Simulation summary

| formula | symmetry | system | theory | calculated bandgap energy [eV] | measured |
|---|---|---|---|---|---|
| indium mercury bismuth antimonide InHgBi2Sb2 | No. 6 | - | HSE12 | 0.00 | - |
| intermetallic MgPt2Ga | No. 123 | - | HSE06 | 0.00 | - |
| strontium aluminum telluride SrAl2Te4 | No. 97 | -0.75% isotropic strain within the (001) plane | rVV10 | 1.22 | - |
| BCl | No. 137 | at p = 1.5 GPa | HSE06+D3 | 4.01 | - |
| CdZn4Se2Te3 | No. 160 | - | rMS-RPBEl | 0.85 | - |
| TiPtCu | P4/nmm | on the lattice of TiPtAu | HISS | 0.00 | - |
| Ca2Mg3Pd2 | C2/m | -1% biaxial strain in the (001) plane | vdW-DF-C09 | 0.00 | - |
| Ga5P3As2 | No. 44 | - | PBEsol | 1.14 | GaAs0.4P0.6 (alloy, F-43m): band gap = 2.1 eV (300 K) |
| intermetallic Ca6MgCd3Ga2 | No. 107 | - | HSE06 | 0.00 | - |
| WTe2O8 | P-3m1 | - | HSE06 | 0.00 | - |
| strontium yttrium fluoride SrY2F8 | No. 12 | uniaxially strained by -1.5% along [001] | rev-vdW-DF2 | 7.02 | - |
| Zn4TaPN6 | No. 8 | lattice parameters set to Zn4AsPN6 values | DD-r²SCANH | 4.16 | - |
| magnesium cadmium selenide Mg2Cd3Se5 | No. 166 | strained +5.4% in shear between [1-100] and [11-20] | DD-r²SCANH | 1.29 | - |
| CaB2GeO6 | No. 148 | - | HSE06 | 6.72 | - |
| SiS2 | No. 137 | - | HSE06+D3(BJ) | 2.51 | - |
| tin lead silicide Sn3Pb2Si3 | No. 156 | biaxially strained by +1% in the (10-10) plane, cell otherwise fixed | PBEsol+D3(BJ) | 0.00 | - |